PET-OMat-S (machine-learned potential) gives In4Al3P6Sb [No. 160] (lattice fixed to that of In4Ga3P6Sb) a single-crystal elastic constant C44 of 29.12 GPa, a Hill-averaged Poisson ratio of 0.271, a speed of sound (longitudinal, polycrystalline) of 5.121 km s⁻¹, a speed of sound (shear waves, polycrystal) of 2.869 km s⁻¹ and a Debye characteristic temperature from elastic data of 323.7 K.
PET-OMat-S (machine-learned potential) predicts that SrMg2Ag2 [No. 139] (lattice fixed to that of SrMg2Zn2) has a single-crystal elastic constant C44 of 21.32 GPa and a Hill-averaged Poisson ratio of 0.360.
PET-OMat-S (machine-learned potential) predicts that La3Ga [No. 123] has a single-crystal elastic constant C44 of 28.24 GPa, a Hill-averaged Poisson ratio of 0.279, a speed of sound (longitudinal, polycrystalline) of 3.047 km s⁻¹, a speed of sound (shear waves, polycrystal) of 1.688 km s⁻¹ and a Debye characteristic temperature from elastic data of 176.6 K.
PET-OMat-S (machine-learned potential) gives SrY4Te5 [No. 166] a single-crystal elastic constant C44 of 40.35 GPa, a Hill-averaged Poisson ratio of 0.331, a speed of sound (longitudinal, polycrystalline) of 3.668 km s⁻¹, a speed of sound (shear waves, polycrystal) of 1.846 km s⁻¹ and a Debye characteristic temperature from elastic data of 196.6 K.
PET-OMAD-S (machine-learned potential) gives Na2BeGeP2 [No. 156] a single-crystal elastic constant C44 of 21.41 GPa and a Hill-averaged Poisson ratio of 0.188.
SevenNet-0 (machine-learned potential) predicts that Zr3PO [No. 148] has a single-crystal elastic constant C44 of 48.15 GPa, a Hill-averaged Poisson ratio of 0.388, a speed of sound (longitudinal, polycrystalline) of 6.294 km s⁻¹, a speed of sound (shear waves, polycrystal) of 2.695 km s⁻¹ and a Debye characteristic temperature from elastic data of 354.1 K.
EAM (force field) predicts that Ti3Ag3Pd2 [R-3m] has a single-crystal elastic constant C44 of 28.08 GPa, a Hill-averaged Poisson ratio of 0.374, a speed of sound (longitudinal, polycrystalline) of 4.537 km s⁻¹, a speed of sound (shear waves, polycrystal) of 2.036 km s⁻¹ and a Debye characteristic temperature from elastic data of 266.1 K.
PET-MAD-S 1.6 (machine-learned potential) gives RbK2Cu3P2 [No. 166] a single-crystal elastic constant C44 of 16.52 GPa, a Hill-averaged Poisson ratio of 0.303, a speed of sound (longitudinal, polycrystalline) of 3.543 km s⁻¹, a speed of sound (shear waves, polycrystal) of 1.885 km s⁻¹ and a Debye characteristic temperature from elastic data of 217.8 K.
SevenNet-l3i5 (machine-learned potential) predicts that NaYSSe [R3m] has a single-crystal elastic constant C44 of 16.93 GPa, a Hill-averaged Poisson ratio of 0.268, a speed of sound (longitudinal, polycrystalline) of 4.326 km s⁻¹, a speed of sound (shear waves, polycrystal) of 2.435 km s⁻¹ and a Debye characteristic temperature from elastic data of 277.2 K.
PET-OMAD-S (machine-learned potential) gives ordered Sn1.5Si2Ge2.5C [No. 160] a single-crystal elastic constant C44 of 33.16 GPa, a Hill-averaged Poisson ratio of 0.305, a calculated Vickers hardness (empirical relation) of 5.172 GPa, a speed of sound (longitudinal, polycrystalline) of 4.969 km s⁻¹, a speed of sound (shear waves, polycrystal) of 2.631 km s⁻¹ and a Debye characteristic temperature from elastic data of 319.9 K.
In experiments on ZnS (F-43m), the longitudinal speed of sound is 5.398 km/s (295 K, Voigt-Reuss-Hill average of measured elastic constants) and the transverse speed of sound is 2.78 km/s (from the shear modulus and density). In experiments on ZnS (phase not stated), the Poisson's ratio is 0.28 and the Debye temperature is 315 K. LDA predicts that B1 ZnS has a single-crystal elastic constant C44 of 57.08 GPa, a Hill-averaged Poisson ratio of 0.284, a speed of sound (longitudinal, polycrystalline) of 5.886 km s⁻¹, a speed of sound (shear waves, polycrystal) of 3.230 km s⁻¹ and a Debye characteristic temperature from elastic data of 432.1 K.
PET-OMat-S (machine-learned potential) gives Ga4P3Bi [No. 121] a single-crystal elastic constant C44 of 51.43 GPa, a Hill-averaged Poisson ratio of 0.227, a speed of sound (longitudinal, polycrystalline) of 4.703 km s⁻¹, a speed of sound (shear waves, polycrystal) of 2.794 km s⁻¹ and a Debye characteristic temperature from elastic data of 321.5 K.